Within hybrid DFT (HSE06), M'-fergusonite ErTaO$_{4}$ is found to have a largest spin moment on one atom of 2.958 μB.

Within DFT (PBEsol), AmBi (R-3m) is found to have a largest spin moment on one atom of 6.326 μB.

AgNiI$_{4}$ (C2) (shear strain of +1.5% between the [010] and [100] directions) was studied in hybrid DFT (HSE06), where its largest spin moment on one atom equals 1.522 μB.

In the lab, CuSO4 (CuSO4 type, Pnma) shows an ordered moment of 0.8 μB (for Cu, neutron diffraction). CuSO$_{4}$ (C2/c) was studied in DFT (PBEsol), where its largest spin moment on one atom equals 0.618 μB and its median energy of the optical transitions equals 7.681 eV.

Within hybrid DFT (HSE06), LaO6RuSr2 (P-1, #2) is found to have a largest spin moment on one atom of 2.216 μB and a median energy of the optical transitions of 8.582 eV.

Li$_{2}$NiBr$_{5}$ (Cm) (biaxial ε$_{∥}$ = -1.6%, (010) plane) was studied in DFT (r2SCAN), where its largest spin moment on one atom equals 0.706 μB.

Within DFT (r2SCAN), CrSn$_{2}$O$_{6}$ (P4$_{2}$/mnm) is found to have a largest spin moment on one atom of 2.084 μB and a median energy of the optical transitions of 4.841 eV.

MnZrO$_{3}$ (R3c) (biaxial ε$_{∥}$ = +0.75%, (0001) plane) was studied in DFT (r2SCAN), where its largest spin moment on one atom equals 4.475 μB, its energy relative to the unstrained cell equals 1.211 meV/atom and its mean in-plane stress, positive in tension equals 2.256 GPa.

CoLi5O2Se (P4/mmm, #123) was studied in hybrid DFT (HSE06), where its largest spin moment on one atom equals 1.920 μB.

In experiments on NiWO4 (P2/c), the ordered moment is 2.25 μB (single crystal, for Ni, single-crystal neutron diffraction). NiWO4 (P2/c) (spins 90° spiral) was studied in DFT (PBEsol), where its largest spin moment on one atom equals 1.457 μB and its energy relative to the parallel start equals -13.67 meV per Ni atom.

Within DFT (r2SCAN), La$_{2}$CoCrO$_{6}$ (R-3) is found to have a largest spin moment on one atom of 2.810 μB.

In experiments on Y2Ru2O7 (Fd-3m), the ordered moment is 1.36 μB (cubic pyrochlore, for Ru, neutron powder diffraction). Y$_{2}$Ru$_{2}$O$_{7}$ pyrochlore was studied in hybrid DFT (HSE06) (remark: doubtful: the run may have ended in a false, metastable or unconverged electronic or spin state), where its largest spin moment on one atom equals 0.097 μB.

CrPd$_{2}$O$_{6}$ (C2/m) (AFM stacking of FM (001) layers) was studied in hybrid DFT (HSE06), where its largest spin moment on one atom equals 2.039 μB.

Experiment gives unstrained Fe3O4 (Fd-3m) an ordered moment of 3.82 μB (for Fe, A site, polarized neutron diffraction). Within DFT (r2SCAN), magnetite (Fe3O4) (Fd-3m) (+1.5% shear strain between [110] and [001]) is found to have a largest spin moment on one atom of 3.822 μB.

CaCoF$_{5}$ (C2/m) was studied in CAM-B3LYP, where its largest spin moment on one atom equals 3.311 μB.

TlFeCl$_{6}$ (R-3) (magnetic ordering: UUD) was studied in DFT (r2SCAN), where its largest spin moment on one atom equals 3.938 μB and its energy relative to the parallel start equals -14.20 meV per Fe atom.